Computed values

Sr2W3O8 (C2/m), -1.2% biaxial strain in the (010) plane by DFT-r2SCAN → calculated band gap 0.00 eV
K2BaSnI6 (R3), at 2 GPa by DFT-HSE06 → calculated band gap 3.64 eV
La2CuAu3Pb4 (P-4m2) by DFT-r2SCAN → energy of formation -0.44 eV/atom
ZnSiO3 (Ibam), +2% uniaxial strain along [001] by DFT-PBEsol → volume 14.0 Å³/atom; vs observed: unstrained ZnSiO3 (C2/c): volume 11.05 Å³/atom (diffraction)